Simulation summary

PET-OMAD-S (machine-learned potential) gives OsAl₂ in I4/mmm an average volume per atom of 14 Å3/atom.
HSE06 hybrid DFT gives wurtz-stannite MgCu₂SiS₄ a calculated E_g^dir of 3.104 eV. Measurements on it find a band gap of 3.2 eV (powder, UV/Vis/NIR diffuse reflectance).
mBEEF predicts that K3Sr3P2Sb in P-62m has an effective mass of electrons of 0.21 m0.
HISS gives MgMn3STe3 in C2 (remark: doubtful) an orientationally averaged effective hole mass (harmonic average) of 0.558 m0 and a maximum local spin moment of 4.620 μB.
r2SCAN meta-GGA predicts that GeSn₂ in P3m1 (ε_[0001] = +1.5%, uniaxial) (remark: without LO-TO splitting) has an ω_max(Γ) of 222 cm⁻¹.
r2SCAN+D3(BJ) gives GeO2 in I-42d a calculated band gap E_g of 4.6 eV. Measurements on GeO2 (rutile, P42/mnm) find a band gap of 4.68 eV (10 K, optical absorption).
DFT (PBEsol) predicts that PbZn₄SeTe₄ in R3m (remark: doubtful) has an average electronic part of the relative permittivity of 9.768 and a polarization-averaged long-wavelength refractive index of 3.125.
PBEsol+D3(BJ) gives ZnIn₂SnP₄ in I4̄2m an average volume per atom of 23 Å3/atom.
GW (G0W0@HSE06) predicts that BiAuTe₂ in R3̄m has a calculated band gap E_g of 1.1 eV.
PET-OMAD-S (machine-learned potential) predicts that B₅N₃PAs in Imm2 (biaxial ε_∥ = +3%, (100) plane) has an average volume per atom of 9 Å3/atom.
r2SCAN meta-GGA predicts that Pd5ZnSe in P4/mmm has an average volume per atom of 16 Å3/atom.
DFT (PBEsol) predicts that CsAuMnTe₂ in Cmme (remark: not the ground state; without LO-TO splitting) has an ω_max(Γ) of 207 cm⁻¹.
r2SCAN+D3(BJ) gives Mg2In2Se3Te2 in P-3m1 an average volume per atom of 28 Å3/atom.
MACE-MPA-0 (machine-learned potential) predicts that BeCdZn2Te4 in R3m has a c44 of 15.85 GPa, a VRH Poisson's ratio of 0.320, a longitudinal wave speed c_L in a polycrystal of 3.676 km/s, a polycrystalline transverse sound velocity of 1.893 km/s and an elastic-constant Debye temperature T_D of 204.0 K.
AM05 gives Ti₂AlAg in P4/mmm an electronic density of states near the Fermi level (within about 0.2 eV) of 1.201 states/eV per atom and a mean Fermi speed of 3.006 10⁵ m/s.
DD-r2SCANH predicts that TlCdInBr₆ in P312 has a calculated band gap E_g of 4.7 eV.